Benchmark for C6H4P4N2F8 (P-1)

Volume
- calculated, r2SCAN+rVV10: 13.1 Å³/atom
- calculated, r2SCAN+D4: 13.51 Å³/atom
- measured: 14.15 Å³/atom (100 K, diffraction)